Computed values

layered perovskite Sr2TiO4 was studied in GGA-PBE, where its volume equals 14.0 Å³/atom. When it is measured, the volume is 13.58 Å³/atom (diffraction). Eu2PtAu [Fm-3m] was studied in GGA-PBEsol (remark: doubtful), where its mean density of states in a window of roughly ±0.2 eV centred on E_F equals 1.563 states/eV per atom and its spin polarization near the Fermi level equals 70.73 %.